Calculated properties

compound & space group & system & functional & remark & mean atomic volume [Å³ per atom] & experimental value \\
\hline
tetragonal AlNbO$_4$ & #119 & Imm2 before geometry optimization & r2SCAN & - & 11.4 & - \\
monoclinic TaSnSi$_2$CGe$_3$ & #8 & - & HISS & - & 20.5 & - \\
HfRh2Cu & Fm-3m & - & optB86b-vdW & - & 14.8 & - \\
trigonal ordered In$_{0.5}$Al$_{1.5}$NAs & #156 & - & r2SCAN & - & 17.4 & - \\
cubic Mg$_3$BeSe$_4$ & #215 & - & r2SCAN & - & 23.7 & - \\
orthorhombic Mo$_5$RuCuAl & #25 & - & PBEsol & - & 14.4 & - \\
cubic Ge$_3$TaC & #221 & - & PBEsol & - & 15.0 & - \\
orthorhombic La$_2$AlSi$_2$ & #71 & - & r2SCAN & - & 23.6 & - \\
Cu2In2SeSTe2 & C2 & - & r2SCAN+D3(BJ)-ATM & - & 26.1 & - \\
orthorhombic Li$_3$ClI$_2$ & #44 & under biaxial strain of -0.75% in the (001) plane & WC & - & 27.8 & - \\
monoclinic Cd$_6$Te$_5$Se & #8 & - & r2SCAN & - & 34.1 & - \\
orthorhombic Rb$_3$AgF$_4$ & #71 & - & PET-MAD-S 1.6 (machine-learned potential) & - & 20.6 & - \\
orthorhombic Nb$_6$CuAg$_3$ & #38 & - & HSE06 & - & 17.2 & - \\
rhombohedral ordered Ga$_{0.625}$Al$_{0.375}$As & #160 & - & HSE06 & - & 22.9 & - \\
beta-WB & - & -1.2% [010] uniaxial strain & r2SCAN-L & - & 10.4 & unstrained WB (I41/amd): volume = 10.27 Å³/atom (diffraction) \\
cubic CrPdNi$_4$ & #216 & - & r2SCAN & not the ground state & 12.1 & - \\